Relaxed structures from a DFT study of interstitial As in HfSiO4 (I41/amd)

They can include metastable forms and reference structures, such as a clean host or a free molecule. Learned potentials proposed many of the starting structures, and made any amorphous part.

A periodic cell (AsHf42O168Si42, charge -5), relaxed in r2SCAN:
253
Lattice="-13.1625 0 5.9708 -6.5812 -13.1625 0 3.2906 3.2906 14.927" pbc="T T T"
O -4.497 -8.207 0.321
Si -3.291 -4.964 0.76
O -7.86 -12.16 1.119
O -6.557 -10.159 1.237
O -3.282 -6.188 1.828
O -3.29 -3.745 1.836
O -10.043 -12.747 1.894
Si -6.579 -4.925 2.247
Si -6.731 -11.45 2.295
Hf -3.275 -1.611 2.251
O -7.793 -8.168 2.676
O -5.35 -8.171 2.69
O -5.355 -1.661 2.656
O -1.21 -1.688 2.662
O -7.794 -4.915 3.324
O -5.36 -4.938 3.317
O -11.959 -11.48 3.359
O -7.852 -11.399 3.501
O -5.485 -11.122 3.523
Hf -3.289 -4.958 3.725
Si -6.565 -1.647 3.742
Hf -9.899 -11.517 3.767
Si -6.577 -8.185 3.756
Hf -9.866 -4.866 3.756
O -9.832 -2.795 4.114
O -9.892 -9.416 4.168
O -9.87 -6.98 4.162
O -3.273 -7.003 4.168
O -3.288 -2.877 4.166
O -3.287 -0.438 4.185
O -13.167 -9.443 4.816
O -13.162 -7.022 4.809
O -6.57 -6.952 4.821
O -6.524 -2.875 4.796
O 0.052 -0.452 4.788
O -6.56 -0.433 4.819
O -6.662 -9.334 4.907
Hf -13.208 -11.531 5.239
Hf -6.578 -11.468 5.236
Si -9.881 -8.194 5.238
Hf -13.161 -4.969 5.221
Hf -6.579 -4.908 5.241
Si -3.293 -1.662 5.246
Si -9.914 -1.528 5.291
O -17.567 -11.266 5.447
O -15.219 -11.573 5.599
O -11.086 -4.936 5.647
O -8.655 -4.898 5.645
O -4.5 -4.938 5.644
O -11.106 -11.505 5.671
O -8.672 -11.516 5.714
O -2.066 -4.936 5.652
O -11.176 -2.126 6.17
O -8.571 -1.802 6.221
O -15.23 -8.253 6.305
O -11.1 -8.223 6.317
O -8.675 -8.189 6.333
O -4.493 -8.231 6.306
O -4.503 -1.663 6.334
O -2.083 -1.639 6.333
Si -16.496 -11.845 6.688
Hf -13.165 -8.269 6.729
Hf -6.586 -8.209 6.729
Si -9.869 -4.879 6.743
Si -3.285 -4.934 6.72
Hf -13.162 -1.822 6.695
Hf -6.611 -1.643 6.748
Si -9.898 -11.507 6.753
O -13.175 -10.312 7.14
O -6.575 -6.145 7.147
O -13.224 -3.853 7.095
O -6.535 -3.729 7.135
O -6.589 -10.284 7.168
O -13.16 -6.229 7.157
O -6.528 0.427 7.172
O -0.013 0.414 7.157
As -11.923 0.272 7.433
O -16.536 -10.387 7.745
O -9.889 -10.286 7.832
O -3.283 -6.151 7.795
O -9.877 -6.145 7.778
O -3.281 -3.724 7.809
O -3.312 0.435 7.832
O -9.822 -3.715 7.86
Hf -9.943 -1.386 7.975
O -9.106 0.564 7.993
Si -13.186 -11.51 8.247
Hf -16.465 -8.355 8.195
Hf -9.87 -8.194 8.226
Hf -3.265 -8.237 8.201
Si -13.162 -5.009 8.229
Si -6.565 -4.929 8.222
Hf -3.302 -1.638 8.222
Si -0.01 1.64 8.216
O -14.377 -8.263 8.639
O -11.944 -8.243 8.647
O -7.792 -8.211 8.621
O -5.35 -8.221 8.626
O -7.793 -1.69 8.608
O -1.224 -1.643 8.639
O -11.911 -2.119 8.713
O -5.351 -1.659 8.668
O -11.923 -11.52 9.294
O -14.38 -4.962 9.302
O -11.955 -4.989 9.313
O -7.772 -4.94 9.304
O -5.344 -4.928 9.295
O -1.225 1.634 9.298
O 1.213 1.64 9.287
O -14.289 -11.306 9.424
Hf -16.518 -11.53 9.604
Hf -9.885 -11.504 9.721
Si -13.164 -8.231 9.722
Si -6.572 -8.224 9.699
Hf -9.864 -4.869 9.693
Hf -3.281 -4.945 9.71
Si -13.12 -1.702 9.688
Si -6.611 -1.643 9.702
Si -0.003 -1.641 9.707
O -16.422 -9.442 10.112
O -9.847 -9.432 10.144
O -9.854 -7 10.111
O -3.268 -7.011 10.089
O -3.284 -2.862 10.133
O -9.959 -0.443 10.107
O -3.283 -0.423 10.135
O -9.817 -2.977 10.324
O -6.614 -9.459 10.745
O -13.099 -9.406 10.844
O -13.18 -7.003 10.789
O -6.582 -6.997 10.759
O -13.238 -2.87 10.847
O -6.594 -2.846 10.805
O -6.597 -0.417 10.779
O 0.001 -0.425 10.787
Hf -13.179 -11.49 11.211
Si -16.435 -8.232 11.194
Si -9.857 -8.2 11.208
Si -3.279 -8.241 11.172
Hf -13.157 -4.93 11.214
Hf -6.597 -4.922 11.198
Si -9.886 -1.643 11.187
Si -3.293 -1.642 11.206
Hf -0.002 1.663 11.193
O -8.652 -4.979 11.616
O -4.5 -4.941 11.614
O -2.066 -4.927 11.603
O -2.07 1.648 11.627
O -4.5 1.657 11.623
O 2.058 1.663 11.578
O -17.691 -11.548 11.681
O -15.221 -11.543 11.651
O -11.109 -4.983 11.654
O -4.542 -8.281 12.148
O -15.221 -8.238 12.283
O -11.066 -8.196 12.284
O -8.646 -8.205 12.299
O -11.087 -1.636 12.308
O -8.667 -1.565 12.294
O -4.512 -1.631 12.279
O -2.074 -1.637 12.283
Hf -13.116 -8.218 12.709
Hf -6.557 -8.177 12.69
Si -9.863 -4.948 12.689
Si -3.279 -4.937 12.692
Hf -13.161 -1.634 12.675
Hf -6.598 -1.62 12.687
Hf 0 -1.642 12.694
Si -9.868 1.628 12.694
Si -3.288 1.653 12.702
O -6.675 -6.061 13.03
O -13.15 -10.292 13.135
O -6.557 -10.305 13.097
O -13.165 -6.144 13.115
O -13.154 -3.708 13.13
O -6.579 -3.671 13.123
O -6.566 0.431 13.124
O -0.004 0.425 13.1
O -3.286 -3.693 13.743
O -16.439 -10.307 13.769
O -9.859 -10.293 13.779
O -9.834 -6.148 13.794
O -3.249 -6.13 13.775
O -9.85 -3.72 13.761
O -9.867 0.432 13.808
O -3.294 0.43 13.771
Hf -9.722 -8.227 14.226
Si -13.151 -4.929 14.191
Si -6.581 -4.914 14.175
Hf -9.873 -1.637 14.175
Hf -3.295 -1.639 14.19
Si -6.572 1.646 14.203
Si -0.013 1.644 14.181
Hf -3.279 -8.23 14.315
O -5.408 -7.808 14.306
O -14.341 -8.21 14.581
O -11.888 -8.208 14.595
O -11.941 -1.649 14.615
O -7.798 -1.641 14.605
O -5.363 -1.63 14.606
O -1.22 -1.644 14.603
O -7.663 -8.301 14.651
O -5.357 -4.914 15.244
O -1.24 1.627 15.245
O -14.37 -4.929 15.264
O -11.927 -4.927 15.259
O -7.782 -4.929 15.273
O -7.796 1.632 15.269
O -5.347 1.636 15.266
O 1.18 1.614 15.277
Si -6.22 -8.285 15.706
Si -13.116 -8.221 15.66
Hf -9.846 -4.936 15.671
Hf -3.276 -4.932 15.668
Si -6.58 -1.651 15.686
Hf -9.867 1.648 15.674
Hf -3.284 1.657 15.694
O -16.419 -9.443 16.035
O -9.841 -9.439 16.103
O -9.816 -7.004 16.094
O -9.85 -2.866 16.084
O -3.294 -2.839 16.084
O -9.879 -0.434 16.103
O -3.289 -0.419 16.093
O -13.138 -9.45 16.706
O -13.141 -6.986 16.718
O -6.471 -7.021 16.778
O -13.17 -2.858 16.757
O -6.574 -2.866 16.758
O -6.588 -0.43 16.758
Si -9.844 -8.219 17.178
Hf -6.555 -4.964 17.177
Hf -13.145 -4.934 17.166
Si -9.868 -1.656 17.169
Hf -6.582 1.659 17.204
O -11.06 -4.919 17.563
O -8.638 -4.94 17.585
O -8.687 1.646 17.586
O -4.483 1.659 17.58
O -15.22 -8.245 18.178
O -11.083 -8.212 18.217
O -11.097 -1.694 18.232
O -8.656 -1.651 18.252
Hf -13.175 -8.193 18.66
Si -9.858 -4.947 18.658
Si -9.913 1.649 18.66
O -13.085 -6.083 19.003
O -6.617 2.87 18.991
O -13.163 -3.697 19.085
O -9.99 0.37 19.665
O -9.949 2.841 19.756
Si -13.15 -4.936 20.147
O -11.958 -1.68 20.556

A periodic cell (AsHf42O168Si42, charge -4, atomic moments summing to 0.6 μB), relaxed in r2SCAN:
253
Lattice="-13.1625 0 5.9708 -6.5812 -13.1625 0 3.2906 3.2906 14.927" pbc="T T T"
O -4.488 -8.2 0.321
Si -3.288 -4.946 0.757
O -7.818 -12.225 1.09
O -6.559 -10.181 1.225
O -3.283 -6.166 1.831
O -3.29 -3.732 1.837
O -10.03 -12.757 1.888
Si -6.574 -4.929 2.242
Si -6.695 -11.493 2.267
Hf -3.291 -1.613 2.253
O -7.789 -8.174 2.67
O -5.348 -8.171 2.687
O -5.37 -1.67 2.665
O -1.215 -1.658 2.652
O -7.791 -4.937 3.316
O -5.36 -4.919 3.322
O -11.954 -11.481 3.359
O -7.834 -11.445 3.472
O -5.478 -11.146 3.507
Hf -9.861 -4.948 3.724
Hf -3.286 -4.942 3.727
Si -6.585 -1.639 3.742
Hf -9.882 -11.526 3.757
Si -6.576 -8.189 3.752
O -9.79 -2.882 4.078
O -9.88 -9.436 4.163
O -9.866 -7.009 4.156
O -3.272 -6.992 4.168
O -3.289 -2.872 4.167
O -3.299 -0.44 4.183
O -13.166 -9.438 4.817
O -13.152 -7.017 4.808
O -6.566 -6.957 4.819
O -6.594 -2.858 4.813
O 0.056 -0.454 4.791
O -6.571 -0.427 4.822
O -6.658 -9.341 4.898
Hf -13.196 -11.519 5.238
Hf -6.573 -11.468 5.221
Si -9.875 -8.22 5.237
Hf -13.159 -4.96 5.223
Hf -6.58 -4.914 5.237
Si -9.893 -1.707 5.211
Si -3.304 -1.658 5.249
O -17.562 -11.146 5.449
O -15.229 -11.548 5.603
O -11.081 -4.95 5.636
O -8.653 -4.925 5.641
O -4.503 -4.925 5.647
O -11.105 -11.504 5.669
O -8.669 -11.519 5.699
O -2.068 -4.937 5.651
O -11.119 -2.059 6.193
O -15.224 -8.232 6.308
O -11.095 -8.232 6.314
O -8.671 -8.197 6.332
O -4.489 -8.225 6.309
O -4.521 -1.664 6.327
O -8.661 -1.649 6.273
O -2.092 -1.636 6.333
Si -16.49 -11.65 6.718
Si -9.892 -11.51 6.745
Hf -13.163 -8.253 6.73
Hf -6.58 -8.21 6.727
Si -9.869 -4.908 6.731
Si -3.286 -4.932 6.722
Hf -13.19 -1.765 6.689
Hf -6.621 -1.622 6.744
O -13.18 -10.303 7.141
O -13.153 -6.201 7.149
O -6.572 -6.137 7.141
O -13.199 -3.813 7.09
O -6.566 -3.712 7.133
O -6.585 -10.284 7.161
O -6.524 0.434 7.164
O -0.008 0.413 7.152
As -11.802 0.28 7.362
O -16.499 -10.323 7.776
O -9.88 -10.29 7.827
O -9.879 -6.151 7.791
O -3.281 -6.15 7.797
O -9.827 -3.729 7.837
O -3.28 -3.72 7.807
O -3.309 0.433 7.825
O -9.155 0.541 7.925
Si -13.181 -11.507 8.243
Hf -16.458 -8.287 8.215
Hf -9.865 -8.209 8.226
Hf -3.261 -8.237 8.205
Si -13.157 -4.978 8.22
Si -6.568 -4.921 8.216
Hf -3.3 -1.637 8.22
Hf -9.943 -1.49 8.176
Si -0.006 1.641 8.209
O -14.369 -8.238 8.641
O -11.937 -8.236 8.645
O -7.788 -8.209 8.62
O -5.346 -8.219 8.626
O -7.791 -1.675 8.619
O -1.219 -1.644 8.634
O -11.94 -2.098 8.714
O -5.357 -1.647 8.651
O -11.92 -11.513 9.291
O -11.95 -4.97 9.307
O -14.376 -4.944 9.294
O -7.777 -4.935 9.297
O -5.346 -4.92 9.287
O -1.221 1.635 9.294
O 1.216 1.64 9.281
O -14.296 -11.339 9.411
Hf -16.504 -11.525 9.623
Hf -9.879 -11.504 9.717
Si -13.155 -8.223 9.723
Si -6.569 -8.223 9.698
Hf -9.864 -4.888 9.688
Hf -3.277 -4.945 9.708
Si -13.148 -1.702 9.7
Si -6.595 -1.639 9.705
Si 0.002 -1.641 9.704
O -16.421 -9.424 10.115
O -9.845 -9.427 10.139
O -9.85 -6.994 10.124
O -3.256 -7.016 10.093
O -3.283 -2.859 10.126
O -9.924 -0.434 10.139
O -3.283 -0.423 10.129
O -9.817 -2.884 10.168
O -6.606 -9.457 10.746
O -13.105 -9.406 10.836
O -13.165 -6.997 10.791
O -6.585 -6.993 10.756
O -13.261 -2.873 10.846
O -6.579 -2.847 10.797
O -6.589 -0.418 10.783
O 0.004 -0.424 10.782
Hf -13.176 -11.49 11.204
Si -16.43 -8.223 11.199
Si -9.854 -8.203 11.213
Si -3.273 -8.246 11.173
Hf -13.16 -4.931 11.212
Hf -6.589 -4.922 11.193
Si -9.874 -1.651 11.202
Si -3.287 -1.641 11.202
Hf 0 1.663 11.19
O -11.095 -4.934 11.634
O -8.662 -4.914 11.597
O -4.496 -4.936 11.605
O -2.06 -4.925 11.6
O 2.066 1.647 11.573
O -4.499 1.658 11.619
O -2.069 1.65 11.623
O -17.681 -11.546 11.67
O -15.213 -11.545 11.651
O -4.536 -8.274 12.151
O -15.216 -8.225 12.288
O -11.063 -8.203 12.288
O -8.641 -8.211 12.299
O -11.084 -1.675 12.298
O -8.657 -1.619 12.291
O -4.505 -1.631 12.275
O -2.068 -1.633 12.277
Hf -13.113 -8.222 12.712
Hf -6.554 -8.178 12.69
Si -9.861 -4.938 12.689
Si -3.275 -4.925 12.685
Hf -13.167 -1.635 12.679
Hf -6.583 -1.629 12.687
Hf 0.003 -1.639 12.691
Si -9.864 1.627 12.692
Si -3.287 1.653 12.699
O -6.684 -6.065 13.021
O -13.149 -10.297 13.128
O -6.552 -10.304 13.097
O -13.15 -6.146 13.111
O -13.152 -3.713 13.127
O -6.569 -3.678 13.118
O -6.567 0.425 13.123
O -0.007 0.428 13.095
O -3.281 -3.685 13.738
O -16.436 -10.311 13.769
O -9.857 -10.295 13.78
O -9.83 -6.152 13.775
O -3.255 -6.117 13.768
O -9.851 -3.726 13.776
O -9.862 0.421 13.795
O -3.296 0.431 13.769
Hf -9.719 -8.232 14.226
Si -13.146 -4.933 14.191
Si -6.577 -4.921 14.171
Hf -9.868 -1.646 14.183
Hf -3.288 -1.64 14.187
Si -6.574 1.643 14.195
Si -0.019 1.644 14.178
Hf -3.284 -8.212 14.279
O -5.398 -7.802 14.313
O -7.652 -8.312 14.649
O -14.334 -8.223 14.589
O -11.885 -8.224 14.605
O -7.794 -1.655 14.598
O -11.939 -1.649 14.607
O -5.358 -1.643 14.598
O -1.215 -1.631 14.602
O -5.352 -4.922 15.24
O -1.242 1.628 15.247
O -14.365 -4.933 15.262
O -11.923 -4.935 15.261
O -7.777 -4.944 15.27
O -7.793 1.634 15.27
O -5.355 1.639 15.267
O 1.174 1.605 15.275
Si -6.207 -8.306 15.698
Si -13.113 -8.232 15.673
Hf -9.842 -4.94 15.674
Hf -3.267 -4.942 15.664
Si -6.576 -1.661 15.675
Hf -9.872 1.644 15.667
Hf -3.287 1.655 15.688
O -16.416 -9.45 16.04
O -9.836 -9.444 16.105
O -9.815 -7.01 16.091
O -9.85 -2.867 16.085
O -3.278 -2.842 16.081
O -9.871 -0.437 16.095
O -3.296 -0.418 16.094
O -13.14 -9.459 16.734
O -13.141 -6.999 16.732
O -6.586 -0.438 16.738
O -6.444 -7.043 16.773
O -13.161 -2.856 16.755
O -6.571 -2.877 16.754
Si -9.843 -8.222 17.18
Hf -6.546 -4.992 17.163
Hf -13.137 -4.934 17.167
Si -9.866 -1.655 17.168
Hf -6.586 1.652 17.178
O -8.628 -4.95 17.586
O -11.049 -4.913 17.558
O -8.673 1.636 17.589
O -4.503 1.675 17.582
O -15.222 -8.264 18.196
O -11.08 -8.221 18.227
O -11.09 -1.677 18.234
O -8.65 -1.656 18.245
Hf -13.173 -8.191 18.681
Si -9.85 -4.943 18.657
Si -9.907 1.648 18.656
O -13.052 -6.073 18.995
O -13.159 -3.688 19.083
O -6.65 2.833 19.08
O -9.954 0.382 19.68
O -9.965 2.841 19.747
Si -13.141 -4.927 20.145
O -11.951 -1.665 20.561

A periodic cell (AsHf16O64Si16, charge -3), relaxed in r2SCAN with forces of up to 0.49 eV/Å left:
97
Lattice="6.5812 -6.5812 5.9708 6.5812 6.5812 5.9708 -6.5812 -6.5812 5.9708" pbc="T T T"
O -1.206 -1.643 2.668
O 1.211 -1.584 2.661
Hf 3.132 1.687 3.714
Si 0.005 -1.647 3.753
O 3.227 -2.802 4.143
O 3.248 -0.388 4.191
O -0.012 -2.901 4.787
O 0.112 -0.538 4.942
Hf 0.008 -4.958 5.227
Si 3.24 -1.622 5.253
O -4.528 -5.01 5.568
O 2.11 -4.953 5.643
O -2.143 -4.914 5.624
O 4.484 -4.791 5.557
O 4.382 1.701 5.639
O 1.99 1.654 5.681
O 2.023 -1.594 6.326
O 4.395 -1.817 6.384
Si -3.364 -4.92 6.696
Hf 6.524 -1.669 6.705
Si 3.219 1.64 6.748
Hf 6.55 4.996 6.736
Si 3.384 -4.801 6.806
Hf -0.02 -1.683 6.754
O -0.307 -6.167 6.958
O 6.846 -3.701 7.013
O 6.515 -6.107 7.085
O -0.144 -3.737 7.079
O 6.468 0.44 7.243
O 6.452 2.934 7.262
O 3.403 -6.221 7.654
O -3.408 -3.668 7.721
O -3.398 -6.132 7.783
O 2.626 -3.696 7.797
O 3.251 0.401 7.794
O 3.272 2.847 7.829
O 4.775 -4.216 7.958
Si -0.282 -4.99 8.116
Hf -3.281 -8.2 8.237
Hf 3.283 -8.21 8.205
Si 6.358 -4.869 8.175
Hf 3.227 -1.742 8.212
Si 6.543 1.676 8.273
O 1.199 -8.416 8.53
O -1.207 -8.095 8.621
O 5.34 -1.637 8.621
O 7.785 -1.637 8.622
O -1.267 -1.675 8.654
O 1.153 -1.612 8.657
O -1.48 -4.836 9.19
O 7.703 -4.79 9.239
O 7.793 1.662 9.299
As 1.257 -5.703 9.425
O 5.341 1.63 9.36
O 5.566 -5.522 9.551
Hf 3.629 -4.889 9.563
Si 0.053 -7.973 9.706
Si 6.559 -1.67 9.685
Si -0.057 -1.646 9.739
Hf 3.266 1.627 9.715
Hf 9.863 1.671 9.766
O 3.477 -7.068 10.085
O 3.31 -2.883 10.12
O 9.798 -2.839 10.097
O 3.262 -0.46 10.117
O 9.885 -0.418 10.133
O 3.248 -9.47 10.154
O 0.077 -9.326 10.724
O 6.602 -0.458 10.749
O -0.049 -2.856 10.822
O 6.483 -2.9 10.752
O -0.056 -0.406 10.784
O -0.469 -7.055 11.026
Hf 0 -11.42 11.17
Si 3.303 -8.22 11.192
Hf 6.553 -5.014 11.237
Si 3.262 -1.665 11.201
Si 9.845 -1.64 11.193
Hf -0.135 -4.922 11.402
O 4.416 -4.9 11.627
O 1.865 -4.827 11.98
O 2.059 -8.076 12.236
O 8.614 -1.659 12.24
O 4.491 -8.244 12.303
O 2.041 -1.663 12.271
O 4.466 -1.662 12.285
O 11.06 -1.707 12.269
Hf 6.548 -1.672 12.681
Si 3.231 -4.888 12.754
O 6.509 -6.165 13.142
O 6.484 -3.737 13.086
O 3.339 -6.123 13.819
O 3.359 -3.675 13.841
Hf 3.254 -8.193 14.171
Si 6.538 -4.922 14.187
O 7.78 -4.929 15.227
O 5.355 -4.893 15.282

A periodic cell (AsHf16O64Si16, charge -3), relaxed in r2SCAN with forces of up to 0.23 eV/Å left:
97
Lattice="6.5812 -6.5812 5.9708 6.5812 6.5812 5.9708 -6.5812 -6.5812 5.9708" pbc="T T T"
O -1.193 -1.617 2.648
O 1.216 -2.073 2.736
Si 0.017 -1.72 3.734
Hf 3.31 1.651 3.67
O 3.318 -2.821 4.132
O 3.278 -0.403 4.158
O 0.074 -0.456 4.768
O -0.095 -2.871 4.88
Hf -0.013 -4.939 5.242
Si 3.295 -1.629 5.221
O 4.425 -4.751 5.497
O -4.397 -4.556 5.456
O -2.073 -4.948 5.577
O 2.057 -4.916 5.639
O 2.061 1.623 5.68
O 4.498 1.616 5.65
O 2.077 -1.671 6.302
O 4.507 -1.619 6.304
Si -3.275 -4.98 6.73
Si 3.321 -4.93 6.685
Hf 6.588 -1.655 6.71
Hf -0.006 -1.645 6.713
Si 3.288 1.629 6.724
Hf 6.574 4.972 6.713
O 5.758 -5.972 7.036
O -0.049 -3.723 7.148
O 6.59 -3.682 7.144
O 6.606 0.412 7.142
O 6.522 2.831 7.098
O 0.084 -6.151 7.154
As -4.928 -6.348 7.446
O 3.209 -6.148 7.769
O -3.3 -3.677 7.781
O 3.335 -3.721 7.775
O 3.297 0.408 7.8
O 3.292 2.861 7.788
O -2.454 -5.953 7.9
Hf -3.282 -8.193 8.211
Hf 3.315 -8.212 8.187
Si 6.572 -4.987 8.194
Si -0.036 -4.933 8.241
Hf 3.295 -1.643 8.213
Si 6.58 1.646 8.203
O -1.175 -8.254 8.619
O 1.249 -8.241 8.644
O 1.211 -1.673 8.623
O -1.219 -1.621 8.621
O 5.366 -1.61 8.621
O 7.794 -1.634 8.648
O 1.233 -4.918 9.284
O 5.365 -4.948 9.346
O 5.369 1.643 9.275
O 7.79 1.646 9.289
O -1.129 -4.74 9.436
O 7.692 -4.575 9.466
Si 0.021 -8.227 9.707
Hf 3.304 -4.937 9.681
Si -0.007 -1.631 9.704
Si 6.567 -1.626 9.716
Hf 3.282 1.691 9.721
Hf 9.87 1.687 9.686
O 3.404 -9.36 10.043
O 3.388 -2.869 10.044
O 3.292 -6.977 10.116
O 9.881 -2.849 10.106
O 9.868 -0.413 10.13
O 3.212 -0.454 10.158
O -0.012 -9.431 10.79
O 0.002 -6.995 10.766
O -0.028 -2.819 10.796
O 6.471 -2.783 10.85
O 0.009 -0.402 10.763
O 6.581 -0.399 10.78
Si 3.305 -8.205 11.178
Hf 0.005 -4.893 11.212
Hf 6.591 -4.894 11.174
Si 3.271 -1.718 11.192
Si 9.85 -1.645 11.189
Hf -0.01 -11.514 11.257
O 2.084 -4.935 11.606
O 4.505 -4.935 11.621
O 2.077 -8.213 12.246
O 2.073 -2.084 12.188
O 4.505 -8.191 12.274
O 8.622 -1.659 12.253
O 11.047 -1.673 12.276
O 4.481 -1.613 12.278
Si 3.293 -4.934 12.692
Hf 6.558 -1.632 12.708
O 6.573 -6.173 13.096
O 6.58 -3.72 13.108
O 3.267 -6.168 13.754
O 3.35 -3.75 13.799
Hf 3.282 -8.234 14.186
Si 6.583 -4.952 14.172
O 5.373 -4.963 15.246
O 7.81 -4.959 15.218

A periodic cell (AsHf16O64Si16, charge -3), relaxed in r2SCAN with forces of up to 0.23 eV/Å left:
97
Lattice="6.5812 -6.5812 5.9708 6.5812 6.5812 5.9708 -6.5812 -6.5812 5.9708" pbc="T T T"
As 1.552 0.174 2.159
O 1.234 -2.3 2.746
O -1.184 -1.612 2.661
Si 0.086 -1.655 3.71
Hf 3.224 1.599 3.673
O 3.356 -2.859 4.138
O 3.526 -0.442 4.217
O 0.052 -0.436 4.833
O -0.081 -2.831 4.878
Hf -0.065 -4.895 5.229
Si 3.364 -1.667 5.235
O 4.375 -4.787 5.518
O -4.505 -4.934 5.568
O -2.128 -4.891 5.583
O 2.003 -4.92 5.633
O 2.065 1.574 5.644
O 4.498 1.634 5.664
O 2.111 -1.664 6.282
O 4.539 -1.699 6.356
Si 3.248 -4.932 6.68
Hf 0.007 -1.629 6.693
Hf 6.606 -1.641 6.733
Si 3.28 1.619 6.72
Si -3.33 -5.058 6.759
Hf 6.628 5.01 6.758
O 5.942 -5.967 6.924
O 0.055 -6.13 7.142
O 6.573 -3.668 7.113
O 6.573 0.43 7.141
O 6.497 2.849 7.072
O -0.049 -3.705 7.152
O -2.56 -6.162 7.726
O 3.241 -6.162 7.752
O -3.308 -3.746 7.779
O 3.271 -3.736 7.781
O 3.294 0.405 7.808
O 3.26 2.851 7.785
Hf -3.262 -8.237 8.213
Hf 3.331 -8.235 8.192
Si -0.037 -4.924 8.23
Si 6.548 -4.914 8.206
Hf 3.31 -1.667 8.209
Si 6.562 1.676 8.194
O -1.152 -8.282 8.611
O 1.264 -8.205 8.633
O 1.234 -1.658 8.608
O -1.207 -1.614 8.632
O 5.378 -1.627 8.637
O 7.805 -1.6 8.662
O 1.214 -4.929 9.28
O 5.313 -4.941 9.306
O 7.768 1.608 9.28
O 5.343 1.683 9.272
O -1.195 -4.84 9.366
O 7.612 -4.314 9.486
Si 0.04 -8.217 9.702
Hf 3.282 -4.962 9.687
Si 0.023 -1.637 9.699
Si 6.576 -1.609 9.734
Hf 3.266 1.638 9.733
Hf 9.828 1.661 9.679
O 3.306 -9.432 10.091
O 3.304 -7.019 10.117
O 3.347 -2.899 10.059
O 9.904 -2.86 10.105
O 3.294 -0.476 10.137
O 9.888 -0.422 10.136
O 0.023 -9.425 10.779
O 0.017 -7 10.78
O 0.006 -2.848 10.763
O 0.073 -0.418 10.771
O 6.565 -0.368 10.786
O 6.435 -2.738 10.894
Hf -0.083 -11.501 11.21
Si 3.305 -8.24 11.192
Hf -0.034 -4.898 11.2
Hf 6.571 -4.854 11.17
Si 3.308 -1.729 11.185
Si 9.883 -1.659 11.193
O 2.066 -4.954 11.608
O 4.492 -4.963 11.611
O 2.085 -1.913 12.201
O 2.084 -8.241 12.267
O 4.503 -8.226 12.288
O 4.504 -1.712 12.278
O 8.648 -1.666 12.252
O 11.085 -1.677 12.282
Si 3.282 -4.973 12.688
Hf 6.565 -1.61 12.708
O 6.573 -6.163 13.112
O 6.598 -3.719 13.102
O 3.265 -6.199 13.756
O 3.339 -3.779 13.78
Hf 3.295 -8.275 14.192
Si 6.579 -4.942 14.174
O 5.359 -4.958 15.25
O 7.8 -4.933 15.231
